Computed values

InGaO3 [R32], -0.75% biaxial strain in the (0001) plane
functional: PBE+D3(BJ)
effective mass of electrons: 0.17 m₀

CSi3 [P3m1], -0.5% biaxial strain in the (0001) plane
functional: r²SCAN
cell volume per atom: 14.6 Å³/atom

PrN [Fm-3m, cubic]
functional: r²SCAN
net magnetization: 0.97 μ_B/atom

SC16 CuBr, at 6 GPa
functional: PET-OMAD-S (machine-learned potential)
cell volume per atom: 17.9 Å³/atom
measured: CuBr (F-43m) at ambient pressure: volume 23.03 Å³/atom (diffraction)

CrTaO4 [I4_1md, tetragonal], +2.4% biaxial strain in the (110) plane
functional: PBE+U
highest spin moment of any atom: 2.833 Bohr magnetons

TiO2 [Fd-3m, cubic], +2.25% biaxial strain in the (001) plane
functional: HSE06
calculated minimum vertical band gap: 4.901 eV
measured: unstrained TiO2 (anatase, I41/amd): smallest direct gap 3.5 eV

K4AgAuP2 [Cm, monoclinic]
functional: GGA-PBE
remark: doubtful
harmonic average of the effective mass of holes over crystal directions: 1.882 m₀

CrMoN2 [P-3m1, trigonal]
functional: GGA-PBEsol
D_calc: 8.260 g cm⁻³
average nearest-neighbor distance ⟨d_NN⟩: 2.051 Å
a-axis lattice constant: 2.764 Å
length of lattice vector c: 5.348 Å
avg. NN distance at the Cr site (6 neighbors): 2.019 Å

NbGe2 [I4/mmm], at 9 GPa
functional: GGA-PBEsol
cell volume per atom: 15.2 Å³/atom

TaMo [Cmmm], on the lattice of WMo
functional: GGA-PBE
frequency of the lowest Γ-point optical mode (negative values denote imaginary frequencies): 167.7 cm^-1

InS [P6_3/mmc, hexagonal]
functional: PET-OMAD-S+D3(BJ) (machine-learned potential)
G_VRH: 18.76 GPa
VRH Young's modulus: 48.12 GPa
elastic modulus C11: 80.89 GPa
elastic modulus C12: 24.06 GPa
elastic modulus C13: 17.42 GPa
elastic modulus C33: 58.27 GPa

WVO4 [Cmmm, orthorhombic], +1% uniaxial strain along [010]
functional: PET-OMat-S (machine-learned potential)
remark: doubtful: it relaxed to a cell whose proportions differ from the given one's by over 8%
cell volume per atom: 11.5 Å³/atom

Ga5AlP6 [P3m1, trigonal]
functional: GLLB-SC
harmonic average of the effective mass of holes over crystal directions: 0.266 m₀

Mg2Cd4ZnSe7 [R3m], +1% uniaxial strain along [0001]
functional: PET-OMAD-S (machine-learned potential)
ΔE vs. the undeformed cell: 0.492 meV/atom
axial stress under uniaxial loading (tensile positive): 0.600 GPa

LiCaSn [P-6m2, hexagonal]
functional: PET-OMat-S (machine-learned potential)
remark: without LO-TO splitting
highest Γ-point phonon frequency: 334 cm^-1

ordered Mg0.5Cd0.5Ag [Fm-3m, cubic]
functional: r²SCAN
cell volume per atom: 18.3 Å³/atom
measured: volume 18.29 Å³/atom (diffraction)

MnCl2 [C2/m, monoclinic], +2.4% biaxial strain in the (001) plane
functional: r²SCAN
highest spin moment of any atom: 4.489 Bohr magnetons

Ti5CN4 [R-3m, rhombohedral], -1% biaxial strain in the (0001) plane
functional: GFN1-xTB (tight binding)
cell volume per atom: 9.2 Å³/atom

ordered Sn0.25Ge0.5Si0.25O2 [Pmmm, orthorhombic], -0.75% biaxial strain in the (001) plane
functional: MACE-MPA-0 (machine-learned potential)
ΔE vs. the undeformed cell: 2.253 meV/atom
mean biaxial stress (tension positive): -4.874 GPa

SrPbZrTiO6 [F-43m, cubic], +2.4% biaxial strain in the (001) plane
functional: GGA-PBE
remark: doubtful
effective mass of electrons: 0.75 m₀

Zn3PbTe4 [P6_3mc, hexagonal]
functional: GGA-PBEsol
G_VRH: 3.75 GPa
VRH Young's modulus: 10.92 GPa
elastic modulus C11: 48.42 GPa
elastic modulus C12: 32.28 GPa
elastic modulus C13: 35.51 GPa

hexagonal FeGe [P6/mmm], no spin
functional: r²SCAN
remark: doubtful: it includes the strain energy of another functional's geometry
energy relative to the ferromagnetically initialized state: 580.3 meV per Fe atom

CuGaCl4 [Cmmm, orthorhombic], at 6 GPa
functional: PBEsol+D3
remark: doubtful
effective mass of electrons: 0.33 m₀

InTe [P6_3/mmc, hexagonal]
functional: LDA
remark: doubtful: the gap is so narrow that the bands may be crossed or inverted
calculated minimum vertical band gap: 0.263 eV
measured: InTe (P63/mmc): band gap 1.8 eV (film, 2 layers, scanning tunnelling spectroscopy)